Simulation summary

r2SCAN+rVV10 gives BaMo3Te3 (space group P6_3/m) an atomic volume of 25.9 Å³/atom. r²SCAN predicts that a (02-21)-oriented surface of Au2Cd3 (space group P-3m1) (remark: perhaps lowered by a distortion) has a surface energy per unit area of 0.74 J/m2. r2SCAN+rVV10 gives layered perovskite strontium orthotitanate a formation energy from the elements of -3.42 eV atom⁻¹. When it is measured, the formation enthalpy is -2288 kJ/mol (298 K, Kubaschewski's thermochemical tables). r²SCAN predicts that Ca3AuSn3 (space group Imm2) has a formation energy from the elements of -0.69 eV atom⁻¹. the study of a molecule's splitting in DFT (r2SCAN, on a path from the gas that only a learned potential relaxed) predicts that a (11-20)-oriented surface of Zr6CoAs2 (space group P-62m) (remark: on the second side of (11−20)) has a DFT-r2SCAN reaction barrier for H2 dissociation starting from the free molecule and clean surface of 0 eV. r²SCAN gives a neutral O vacancy in cubic Sc2O3 (space group Ia-3) (O-rich) an E_f of 6.99 eV. r2SCAN+rVV10 predicts that LiMgAs (space group F-43m) has a shear modulus of 41 GPa and an E-modulus of 98 GPa. r²SCAN predicts that the Cu interstitial (Cu_i) in Sc3HfN4 (space group Cmmm) has a Cu binding energy (one added atom) of -6.15 eV, a V(host + one Cu atom) − V(host) of 14.0 Å^3 and a change in total magnetization of the cell upon insertion of one Cu atom of 0.00 μ_B. HSE06 gives MgGa2GeN4 (space group I-42m) a theoretical direct band gap of 3.47 eV. r2SCAN+rVV10 gives AuSeO3 (space group P-1) a self-trapped electron level depth of 1.05 eV, a self-trapping energy E_ST for electrons of 0.46 eV and an Au-site electron polaron level below the conduction band edge of 1.05 eV. r2SCAN+rVV10 gives Gd4PbSb2 (space group I-42d) a bulk modulus B_0 of 66 GPa. r2SCANh predicts that a neutral Se monovacancy (V_Se) in GaGeSe (space group R-3m) (in the selenium-rich limit) has an E_f of 3.52 eV.